Calculated properties

r2SCAN gives AgAuSe (space group No. 194) (remark: doubtful: it relaxed to a cell whose proportions differ from the given one's by over 8%) a lowest Γ-point phonon frequency excluding acoustic modes (imaginary reported as negative) of -36.12 cm-1. r2SCAN predicts that CsTlCl3 (space group No. 225) (under uniaxial strain of +2% in the [110] direction) has a computed lowest direct band-gap energy E_dir of 1.810 eV. HSE06 predicts that wurtzite CuCl has a computed bandgap energy of 2.41 eV. In experiments on CuCl (F-43m), the band gap is 3.4 eV (4 K). LDA predicts that ZnSnO2 (space group No. 99) has a V/N of 16.1 A^3/atom. r²SCAN+rVV10 gives SbB3N4 (space group No. 187) (remark: doubtful: it includes the strain energy of another functional's geometry) a ΔHf of 1.06 eV/atom. PBE+D3(BJ) predicts that SnPtS4 (space group C2/m) (+2% biaxial strain in the (100) plane) has a lattice parameter a of 12.26 Å, a cell parameter along the b axis of 3.687 Å, a lattice constant c of 6.381 Å, a ρ of 5.928 g/cm3, a mean nearest-neighbor separation of 2.438 Å and a shortest S–neighbor distance in the first coordination shell of 2.398 Å. BLYP predicts that a 2D sheet of SnGaSbTe4 (remark: doubtful: the gap is so narrow that the bands may be crossed or inverted) has a computed bandgap energy of 0.12 eV. PBEsol predicts that MnS (space group No. 36) (remark: doubtful) has a conduction-band effective mass of 1.19 mₑ.